Computed values

compound  symmetry  case  functional  remark  calculated band gap [eV]  experiment
Co2MoTiGe2  P-42c, #112  -  HSE06  -  1.07  -
BeCd2O3  P63/mcm, #193  -  r2SCAN  -  1.12  -
bixbyite In2O3  Ia-3  -  r2SCANh  -  2.49  band gap 2.7 eV (300 K, indirect)
BiB4N4  R-3m, #166  -  vdW-DF3-opt2  -  0.00  -
PdCu2GeO5  P21, #4  -  r2SCAN  -  0.74  -
barium cuprate (BaCuO2)  C2, #5  -  r2SCAN+U+rVV10  -  1.20  -
ZrB2P2  P-6m2, #187  -  r2SCAN  -  0.00  -
Cs2O  P42/mnm  -  HSE06  -  1.09  Cs2O (R-3m): band gap 2.0 eV (approximate)
silver trifluoride (AgF3)  P6122, #178  -  HSE06  -  2.04  -
PdCuO2  I41/amd, #141  -  r2SCAN+U  -  0.09  -
RuYSiO6  P-31c, #163  -  HSE06  -  2.50  -
VSn2O6  P21/c, #14  -  r2SCAN+U+rVV10  -  1.40  -
cesium hydride (CsH)  Pm-3m, #221  -  HSE06  -  3.65  CsH (Fm-3m): band gap 4.4 eV (at zero pressure)
AuSbTe3  P-1, #2  -  r2SCAN+rVV10  -  0.00  -
Be36Ta9Mg2C28  P4/mmm, #123  -  r2SCAN  -  0.00  -
Ru4Ta3  P-1, #2  nonmagnetic calculation  r2SCAN  -  0.00  -
RhCo3La4Ge4  P-42m, #111  -  r2SCAN  -  0.00  -
Ta2IrO7  Pnna, #52  -  r2SCAN+rVV10  without spin-orbit coupling  0.25  -
Zr2GeO6  P-1, #2  -  r2SCAN  -  4.59  -
RhCa2O5  Pna21, #33  -  r2SCAN  -  0.48  -
IrCo3Mn2  C2/m, #12  nonmagnetic calculation  r2SCAN  -  0.00  -
ZnSiO3  Fmmm  -  HSE06  -  5.29  -
β-lithium orthovanadate  -  -  HSEsol  -  5.92  optical gap 3.87 eV (single crystal, UV-visible transmission edge)
SnCoY2O6  Ibca, #73  -  r2SCAN+U+rVV10  -  2.29  -